Computed values

hybrid DFT (HSE06) gives pyrite-type platinum pernitride (-1.5% biaxial strain in the (111) plane, other dimensions held) a calculated lowest direct band-gap energy E_dir of 3.083 eV, a directionally averaged hole effective mass (harmonic mean) of 0.297 m0, an E_strained − E_unstrained of 10.94 meV/atom and an avg. in-plane stress (+ = tension) of -13.29 GPa.

DFT (PBEsol) gives KAt (potassium astatide) in P6₃/mmc a calculated lowest direct band-gap energy E_dir of 3.019 eV.

GW (G0W0@HSE06) gives Ga₂BN₃ in Imm2 (at 2.5 GPa) a calculated lowest direct band-gap energy E_dir of 4.703 eV.

vdW-DF3-opt2 predicts that C₆Al₂Cl₁₀N₂Se₄ in P1̄ has a calculated lowest direct band-gap energy E_dir of 0.656 eV.

rSCAN predicts that InBr₂I in P6₃/mmc (on the lattice of TlBr2I) has a calculated lowest direct band-gap energy E_dir of 1.824 eV.

hybrid DFT (HSE06) predicts that NaBaHgBi in F4̄3m (+0.5% biaxial strain in the (111) plane) has a calculated lowest direct band-gap energy E_dir of 1.067 eV, an E_strained − E_unstrained of 0.111 meV/atom and an avg. in-plane stress (+ = tension) of 0.183 GPa.

hybrid DFT (HSE06) predicts that BeHg5Te6 in P3m1 has a calculated lowest direct band-gap energy E_dir of 0.221 eV.

HSE12s gives Be₂Hg₃SSe₄ in R3m a calculated lowest direct band-gap energy E_dir of 0.795 eV.

DFT (PBEsol) gives Mg7Se5Te2 in R3m (+1% uniaxial strain along [11-20]) a calculated lowest direct band-gap energy E_dir of 1.456 eV.

hybrid DFT (HSE06) predicts that GeS (germanium monosulfide) in Amm2 (on the lattice of SnS) has a calculated lowest direct band-gap energy E_dir of 1.024 eV and a median energy of optical transitions of 3.922 eV. Measurements on unstrained GeS (Pnma) find a smallest direct gap of 1.6 eV (single crystal, room-temperature absorption).

r²SCAN+D3(BJ) gives SO₃ (sulfur trioxide) in P2₁/c a calculated lowest direct band-gap energy E_dir of 6.233 eV.

DFT (PBEsol) predicts that ZrTiO₄ (zirconium titanate) in P2/c (-1% biaxial strain in the (010) plane) has a calculated lowest direct band-gap energy E_dir of 3.375 eV. When unstrained ZrTiO4 (alloy, Pbcn) is measured, the band gap is 3.65 eV (diffuse reflectance at room temperature).